First-principles data

[revPBE] hcp Ni [P63/mmc]: net spin moment = 0.68 μB/atom; vs observed: Ni (fcc, Fm-3m): saturation moment per atom 0.6 μB
[rVV10] Mn2SbPSe6 [No. 146], under biaxial strain of -2.4% in the (0001) plane: net spin moment = 0.80 μB/atom
[PBEsol] FeNi [P3m1], on the lattice of RuNi: net spin moment = 1.69 μB/atom; vs observed: unstrained Fe0.5Ni0.5 (alloy, Fm-3m): saturation moment per atom 1.69 μB (experimental value quoted from Swartzendruber et al.)
[PBEsol] MnRuCo2Si2 (manganese ruthenium cobalt silicide) [No. 164]: net spin moment = 0.83 μB/atom
[PBE] D8₈ Mn5Si3: net spin moment = 1.42 μB/atom
[PBEsol] Sr2HfRuO6 (strontium hafnium ruthenium oxide) [No. 87], in the unit cell of Sr2TiRuO6: net spin moment = 0.20 μB/atom
[PBEsol] Mn-Co-Ni compound Mn2CoNi2 [No. 107] (remark: doubtful): net spin moment = 0.42 μB/atom
[r2SCAN] BaAgCoF6 (barium silver cobalt fluoride) [No. 9]: net spin moment = 0.44 μB/atom
[PBEsol] Fe-Co compound Fe2Co [No. 69]: net spin moment = 2.22 μB/atom
[r2SCAN] LiMnVO5 (lithium manganese vanadium oxide) [No. 31]: net spin moment = 0.38 μB/atom
[LDA] Co-Ni-Cu compound CoNi2Cu [No. 99], under biaxial strain of -3% in the (001) plane: net spin moment = 0.61 μB/atom
[RPBE] NiAs-type manganese antimonide, FM: net spin moment = 1.67 μB/atom; vs observed: MnSb (P63/mmc): saturation moment per atom 1.75 μB (0 K)
[HSE06] La2FeAlO6 (lanthanum iron aluminum oxide) [No. 148] (remark: not the ground state): net spin moment = 0.50 μB/atom
[WC] HfCr2N3 [I4/mmm]: net spin moment = 0.89 μB/atom
[PBE] RhCo4Ni2 [R3m], -1.5% biaxial strain in the (0001) plane: net spin moment = 1.25 μB/atom
[LDA] tetragonal perovskite SRO [No. 140], under biaxial strain of -3% in the (001) plane: net spin moment = 0.19 μB/atom; vs observed: unstrained SrRuO3 (orthorhombic perovskite, Pnma): saturation moment per atom 0.32 μB (single crystal, magnetization)
[PBE] Fe5TiO8 (iron titanium oxide) [No. 166] (remark: not the ground state; doubtful): net spin moment = 1.57 μB/atom
[PBE+U] MgNi3Zn3O8 (magnesium nickel zinc oxide) [No. 166]: net spin moment = 0.27 μB/atom
[rSCAN] FeIr3Ni2Si3 (iron iridium nickel silicide) [No. 156]: net spin moment = 0.36 μB/atom
[AM05] Bi2RuFeO6 (bismuth ruthenium iron oxide) [No. 12], at a pressure of 4.5 GPa: net spin moment = 0.42 μB/atom
[r²SCAN+rVV10] V2STe2 [No. 187]: net spin moment = 0.62 μB/atom
[PBE] Na2MnZnSb2 (sodium manganese zinc antimonide) [No. 115], (001)-plane biaxial strain: +3%, cell clamped out of plane: net spin moment = 0.00 μB/atom
[PBEsol] Pd-Ni compound PdNi [No. 12]: net spin moment = 0.53 μB/atom
[SCAN] PdMnSb (palladium manganese antimonide) [No. 119], in the unit cell of CuMnSb: net spin moment = 0.00 μB/atom; vs observed: unstrained PdMnSb (C1b, F-43m): saturation moment per atom 1.32 μB